DFT results

With DFT-PBEsol, we obtain for Al1 N4 Sc2 Y1 (space group R3m) a unit-cell parameter a of 3.175 Å and a unit cell dimension c of 30.86 Å.

With DFT-PBEsol, we obtain for Al4 C5 Hf2 (space group C2/m) a unit-cell parameter a of 5.735 Å, a unit cell dimension b of 3.311 Å and a unit cell dimension c of 13.69 Å.

Calculations on F_O (1-fold site) in grattarolaite (Fe3PO7) (1 out of 21) with DFT-PBEsol (remark: not the ground state) yield a unit-cell parameter a of 8.066 Å, a unit cell dimension c of 6.974 Å, an average distance from the dopant site to its nearest neighbor of 1.634 Å and a ΔV/V (per-atom volumes) of 1.225 %.

Calculations on W substituting for Mo in TaMoS4 (space group P-6m2) (1 in 4) with PBE+D3(BJ) yield a unit-cell parameter a of 3.228 Å, a unit cell dimension c of 12.02 Å, a doped-site bond distance d_avg, averaged over the 6 nearest neighbours of 2.415 Å and a ΔV/V (per-atom volumes) of 0.091 %.

Calculations on F1 Sb1 Se2 Sr1 (space group P4/nmm) with r2SCAN+D3(BJ) yield a unit-cell parameter a of 4.077 Å, a unit cell dimension c of 14.30 Å, a calculated density of 5.397 g/cm3, an average nearest-neighbour interatomic distance of 2.587 Å and a mean interlayer distance of 14.30 Å. Measurements on it find a = 4.193, c = 14.214 Å (powder diffraction).

Calculations on lithium chromium titanate (space group Imma) with DFT-PBEsol yield a unit-cell parameter a of 5.781 Å, a unit cell dimension b of 5.904 Å and a unit cell dimension c of 8.218 Å.

Calculations on P substituting for Ge in Si2CGe (space group R3m) (25% P) with DFT-PBE yield a unit-cell parameter a of 3.565 Å, a unit cell dimension c of 17.52 Å, a doped-site bond distance d_avg, averaged over the 4 nearest neighbours of 2.128 Å and a ΔV/V (per-atom volumes) of -0.937 %.

Calculations on C substituting for N (site 5 of 8) in YScIn2N4 (space group Pm) (12.5% C) with DFT-PBEsol yield a unit-cell parameter a of 5.765 Å, a unit cell dimension b of 3.314 Å, a unit cell dimension c of 10.88 Å, a doped-site bond distance d_avg, averaged over the 6 nearest neighbours of 2.349 Å and a ΔV/V (per-atom volumes) of 1.371 %.

Calculations on Sr_K (site 1 of 4) in Bi1 K6 S8 Sb1 (space group Cm) (16.7% Sr doping) with DFT-PBE yield a unit-cell parameter a of 11.28 Å, a unit cell dimension b of 11.27 Å, a unit cell dimension c of 7.664 Å, a doped-site bond distance d_avg, averaged over the 13 nearest neighbours of 3.629 Å and a ΔV/V (per-atom volumes) of -2.026 %.

Calculations on calcium orthoplumbate (space group Pbam) with DFT-PBE yield a unit-cell parameter a of 5.893 Å, a unit cell dimension b of 9.928 Å, a unit cell dimension c of 3.424 Å, a calculated density of 5.825 g/cm3, an average nearest-neighbour interatomic distance of 2.251 Å and a Pb–neighbour distance averaged over the 6 closest atoms of 2.238 Å. Experiment gives it a = 5.836, b = 9.745, c = 3.381 Å (on the paper's own axes).

With DFT-PBE, we obtain for Co_Pd in palladium ditelluride (space group Pa-3) (1 out of 8) a unit-cell parameter a of 6.636 Å, a doped-site bond distance d_avg, averaged over the 6 nearest neighbours of 2.593 Å and a ΔV/V (per-atom volumes) of -1.860 %.

With DFT-r2SCAN, we obtain for Ag_Cd (next to 2 S and 2 Se) in Cd5 S3 Se2 (space group I-4m2) (20% Ag doping) a unit-cell parameter a of 4.197 Å, a doped-site bond distance d_avg, averaged over the 4 nearest neighbours of 2.533 Å and a ΔV/V (per-atom volumes) of -2.175 %.